compound  symmetry  case  method  remark  cell volume per atom [Å³ per atom]  observed
GaAs  Cmc21  -  r2SCAN  -  22.8  GaAs (F-43m): volume 22.59 Å³/atom (diffraction)
CoGe2  No. 225  -  PBEsol  -  14.5  -
Cl3IPt  No. 12  biaxial ε∥ = -2.4%, (001) plane  PET-MAD-S 1.6+D3(BJ) (machine-learned potential)  -  24.4  -
Cd4HgTe5  No. 160  -  Stillinger-Weber (force field)  -  33.9  -
AlAsGa2P2  No. 119  -  PET-OMAD-S (machine-learned potential)  -  21.1  -
Ru7Rh  Fmm2  -  MACE-MPA-0 (machine-learned potential)  -  13.9  -
Au2MgSn2Sr  No. 164  -  SevenNet-0 (machine-learned potential)  -  24.8  -
CaCd2Sb2  P-3m1  at 8 GPa  vdW-DF-cx  -  24.8  CaCd2Sb2 (P-3m1) at ambient pressure: volume 28.44 Å³/atom (diffraction)
CHf2In  No. 160  -  HSE06  -  17.7  -
GaNiZn  No. 38  -  PBEsol  -  14.6  -
CaYZn  No. 107  -  PBEsol  -  27.0  -
NbPd  No. 129  -  PBEsol  -  16.2  -
BaBr6Cs2Mn  No. 164  -  PET-OMat-S (machine-learned potential)  -  44.3  -
MnP  Cmcm  -  HSE06  -  11.0  MnP (Pnma): volume 12.34 Å³/atom (diffraction)
InN  No. 216  biaxial ε∥ = -1.5%, (110) plane  GFN1-xTB (tight binding)  -  17.1  unstrained InN (P63mc): volume 15.39 Å³/atom (diffraction)
YInGaAlN4  Pm  -  optPBE-vdW  -  13.9  -
NaNbO4Rb2  No. 121  -  TM  -  20.6  -
Sc2ZrPdCu2Al3  Amm2  -  r2SCAN+SOC  doubtful: it relaxed to a cell whose proportions differ from the given one's by over 8%  17.0  -
Se2Zr  No. 166  biaxial ε∥ = +0.75%, (0001) plane  LDA  -  25.0  -
AgSnZr  No. 186  -  MS-PBEl  -  20.5  -
GaHfPtRh  No. 119  -  vdW-DF3-opt1  -  15.5  -
CaAgP  P63/mmc  -  SCAN+rVV10  -  20.6  CaAgP (P-62m): volume 19.93 Å³/atom (diffraction)
Fe2NiPt3  No. 12  -  N12  -  13.3  -
cubic Al3Ti  -  -  PET-OMat-S (machine-learned potential)  -  15.8  -